DFT results

Compound; Symmetry; measured; Functional; V/N [Å^3/atom]
trigonal Zr2CO2; #164; -; r2SCAN+rVV10; 11.9
Bi3Te3Cl2F; P31m; -; r2SCAN+rVV10; 32.1
tetragonal BaLa2NiO5; #127; -; PBE; 15.2
cubic CsLiPb2; #227; -; r2SCAN; 39.7
monoclinic TlPbO2Cl; #11; -; HSE06; 23.9
CdAs2P2; P21/c; -; r2SCAN; 22.8
tetragonal Cs2ZnCo2S4; #134; -; r2SCAN; 24.8
tetragonal potassium periodate; #141; KIO4 (I41/a): volume = 17.49 Å³/atom (diffraction); r2SCAN; 19.8
hexagonal NiMnS2; #186; -; HSE06; 16.0
cubic Ni2BeAl; #225; -; r2SCAN; 10.3
tetragonal PdTlPb2; #123; -; r2SCAN; 25.8
LiFe4P; I422; -; r2SCAN; 11.3
tetragonal LiFe2F6; #136; LiFe2F6 (P42nm): volume = 11.34 Å³/atom (diffraction); PBE; 11.5
tetragonal K2Ag4S3; #111; K2Ag4S3 (C2/m): volume = 22.82 Å³/atom (diffraction); PBE; 47.4
rhombohedral bismuth iodide; -; volume = 42.23 Å³/atom (diffraction); HSE06+D3; 40.3
monoclinic Nb2I7; #5; -; r2SCAN+rVV10; 36.3
triclinic CH3PCl3; #1; -; r2SCAN+D4; 18.8
hexagonal BaRh3Pb2; #191; -; r2SCAN; 22.2
orthorhombic MnBe3; #65; -; PBE; 8.9
tetragonal Ba2BiCoO6; #139; -; PBE+U; 14.7
monoclinic KTlO; #12; volume = 23.41 Å³/atom (diffraction); r2SCAN+rVV10; 22.7
trigonal MgZn2N2; #164; -; r2SCAN+rVV10; 10.8
triclinic bismuth triazide; #2; -; r2SCAN+rVV10; 13.4
tetragonal La2Pt2Sb; #127; -; PBE; 25.1